rutile NiF2 (P42/mnm), (001)-plane biaxial strain: -1.2% by PBE+U → computed direct gap E_g,dir 5.445 eV; vs measured: unstrained NiF2 (P42/mnm): band gap 9.0 eV
Cr2O3 (R-3c), +2.25% uniaxial strain along [11-20], other dimensions held by DFT-PBEsol → computed direct gap E_g,dir 1.490 eV; vs measured: Cr2O3 (corundum, R-3c): smallest direct gap 3.2 eV (film, 300 K, UV-Vis-IR absorption)
SnCdCu2O4 (C2/m) by DFT (LDA) (remark: doubtful: the gap is so narrow that the bands may be crossed or inverted) → computed direct gap E_g,dir 0.396 eV
YGaAl2N4 (P3m1), on the lattice of InGaAl2N4 by DFT-PBE → computed direct gap E_g,dir 2.610 eV
MoW2O9 (Cmmm), (001)-plane biaxial strain: +1% by DFT-PBEsol → computed direct gap E_g,dir 0.953 eV
Cd2Ca2SbAsI2 (Fmm2), shear strain of +2.4% between the [001] and [100] directions by PBE0@PBE → computed direct gap E_g,dir 2.639 eV
Ga5InN6 (R3), (11-20)-plane biaxial strain: +1.6% by GLLB-SC → computed direct gap E_g,dir 1.920 eV
Hf3SSe5 (R3) by r²SCAN+D3(BJ) → computed direct gap E_g,dir 1.577 eV
Fe2BiLaO6 (R3), (0001)-plane biaxial strain: -2% by DFT-PBE → computed direct gap E_g,dir 0.849 eV; vs measured: unstrained Fe2BiLaO6 (orthorhombic perovskite, Pnma): band gap 2.17 eV (ceramic, UV-Vis-NIR diffuse reflectance)
SnGe2SeTe2 (P3m1), shear strain of +5.4% between the [0001] and [1-100] directions by HSE06@PBE → computed direct gap E_g,dir 0.426 eV
ordered GaTe0.5Se0.5 (P-6m2), -1.6% [1-100] uniaxial strain by PBEsol+D3(BJ) → computed direct gap E_g,dir 0.348 eV; vs measured: GaTe0.5Se0.5 (alloy, monoclinic, C2/m): band gap 1.8 eV (nanostructure, photoluminescence)
SnGe2S2O4 (P1) by HSE06@PBE → computed direct gap E_g,dir 2.966 eV
Ti3SnSe8 (P-4) by WC → computed direct gap E_g,dir 0.951 eV
In2CS (P3m1), (0001)-plane biaxial strain: +1% by DFT-HSE06 → computed direct gap E_g,dir 0.464 eV
brookite TiO2 (Pbca) by PBE0 → computed direct gap E_g,dir 4.590 eV; vs measured: band gap 3.2 eV (brookite, direct)
ordered Mg0.5Zn0.5O (R-3m), -2% [0001] uniaxial strain by HSE06@PBE → computed direct gap E_g,dir 4.934 eV; vs measured: Mg0.5Zn0.5O (alloy, P63mc): band gap 4.5 eV (film)